Calculated properties

We ran r2SCAN+D3(BJ) on monoclinic PtHf2Se4Te2 in Cm, No. 8 and found that its hole mass (harmonic mean over directions) is 0.242 m_e. We ran DFT-PBEsol on rhombohedral Bi4Rh4SeS3 in R3, No. 146 and found that its longitudinal speed of sound in a polycrystal is 4.578 km/s, its transverse speed of sound in a polycrystal is 2.510 km/s and its elastic Debye temperature is 309.6 K. When tetragonal ordered Mg0.5Zn0.5Lu in P4/mmm, No. 123 is calculated with DFT-r2SCAN, the volume is 23.2 Å³ per atom. When tetragonal ordered CdSe0.25Te0.75 in I-42m, No. 121 is calculated with DFT-PBEsol (remark: without LO-TO splitting), the top optical phonon is 173 cm⁻¹. We ran DFT-PBEsol on tetragonal CdCaK2Sb2 in P-4m2, No. 115 and found that its bulk modulus is 23 GPa. When cubic GaIrZrMg in F-43m, No. 216 is calculated with DFT (LDA), the hole mass (harmonic mean over directions) is 0.533 m_e, the shear modulus (Hill average) is 54.41 GPa, the Young's modulus (Hill average) is 146.7 GPa, the elastic constant C11 is 187.4 GPa and the elastic constant C12 is 147.7 GPa. When monoclinic Sc4SiSeS2 in P2/m, No. 10 is calculated with PET-OMat-S (machine-learned potential), the shear modulus (Hill average) is 51.21 GPa, the Young's modulus (Hill average) is 127.7 GPa, the Poisson's ratio (Hill average) is 0.247, the longitudinal speed of sound in a polycrystal is 6.337 km/s, the transverse speed of sound in a polycrystal is 3.673 km/s and the elastic Debye temperature is 453.3 K. When tetragonal Tl2TeCl2Br4 in I4/m, No. 87 is calculated with DFT-r2SCAN, the mean electron mass is 0.59 electron masses. We ran DFT-PBEsol on SrSn2Te3 in P-3m1 and found that its energy of formation is -0.73 eV per atom. When high-pressure delta-V2O5 is calculated with HLE16, the computed smallest direct gap is 1.367 eV. In experiments on V2O5 (Pmmn), the smallest direct gap is 2.3 eV (powder, diffuse reflectance). We ran DFT-PBEsol on rhombohedral ZnCd2CaTe4 in R3m, No. 160 (remark: doubtful) and found that its mean electronic relative permittivity is 7.661 and its long-wavelength refractive index (mean over directions) is 2.768. When monoclinic PbSnTl2S3 in Cm, No. 8 is calculated with mBEEF (remark: doubtful: it includes the strain energy of another functional's geometry), the energy of mixing from Tl2Pb2S3 and Tl2Sn2S3 in the C2/m structure is 0.854 meV/atom. When rhombohedral Zn4BeSSe4 in R3m, No. 160 is calculated with DFT (LDA), the mean electron mass is 0.13 electron masses. We ran DFT-PBEsol on hexagonal ZnAuNd2Si2 in P-6m2, No. 187 (remark: doubtful: the average over energy may be far from the value at the Fermi level itself, and can even change the other way) and found that its density of states within about 0.2 eV of the Fermi level is 2.815 states/eV per atom. When rhombohedral Lu2AsTe in R3m, No. 160 is calculated with DFT-r2SCAN, the density is 9.099 g/cm³, the mean distance to the nearest neighbour is 2.856 Å, the lattice constant a is 4.043 Å, the lattice constant c is 21.37 Å and the mean distance from the Lu site to its 6 nearest neighbours is 2.943 Å. We ran DFT-HSE06 on Cu3Al2NiO6 in C2/m and found that its density of states within about 0.4 eV of the Fermi level is 0.075 states/eV per atom, its spin polarisation near the Fermi level is 100 %, its largest spin moment on one atom is 1.703 μB and its energy of mixing from CuNiO2 and CuAlO2 in the R-3m structure is -22.53 meV/atom. When cubic TiS2 in Fd-3m is calculated with BEEF-vdW, the volume is 19.9 Å³ per atom. When TiS2 (C2/m) is measured, the volume is 39.12 Å³/atom (diffraction). When triclinic HgMn3Te4 in P1, No. 1 is calculated with mTASK, the largest spin moment on one atom is 4.586 μB. We ran DFT-r2SCAN on tetragonal ordered Ga0.4Al0.6Sb in I-4m2, No. 119 (remark: without LO-TO splitting) and found that its top optical phonon is 342 cm⁻¹. We ran DFT-r2SCAN on orthorhombic Y4CS2 in Cmmm, No. 65 and found that its lattice constant a is 7.735 Å, its lattice constant b is 10.85 Å, its lattice constant c is 3.786 Å, its density is 4.512 g/cm³ and its mean distance to the nearest neighbour is 2.569 Å. We ran DFT-r2SCAN on RuNi2Al3 in P-3m1 and found that its volume is 12.3 Å³ per atom. We ran SevenNet-0 (machine-learned potential) on AgCu7 in P4/mmm and found that its energy of formation is 0.04 eV per atom. When hexagonal Al3CuIr2Y3 in P-62m, No. 189 is calculated with MACE-MPA-0 (machine-learned potential), the bulk modulus is 97 GPa. We ran PET-OMAD-S (machine-learned potential) on hexagonal SnZr6Mg in P-6m2, No. 187 (remark: without LO-TO splitting) and found that its top optical phonon is 268 cm⁻¹. When Nb2IrPt5 in I4/mmm (-3% uniaxial strain along [100]) is calculated with DFT-r2SCAN (remark: without LO-TO splitting), the top optical phonon is 194 cm⁻¹. When CdZn2SeS2 in Cc is calculated with DFT-HSE06, the energy of formation is -0.87 eV per atom. We ran MS-PBEl on tetragonal Ru2HfAs2 in I4/mmm, No. 139 and found that its energy of formation is -0.39 eV per atom. When tetragonal PtRh2Hf in P4/mmm, No. 123 is calculated with DFT (LDA), the density of states within about 0.2 eV of the Fermi level is 0.608 states/eV per atom and the mean Fermi velocity is 5.021 10⁵ m/s. We ran MACE-MPA-0 (machine-learned potential) on InAl4NAs4 in Imm2 and found that its bulk modulus is 82 GPa. When trigonal V2Ti4C3 in P31m, No. 157 is calculated with mBEEF, the volume is 12.1 Å³ per atom. We ran DFT (LDA) on STe2 in Fmmm and found that its energy of formation is 0.10 eV per atom. We ran DFT-r2SCAN on Zn2Sc2Zr in I4/mmm and found that its volume is 19.8 Å³ per atom.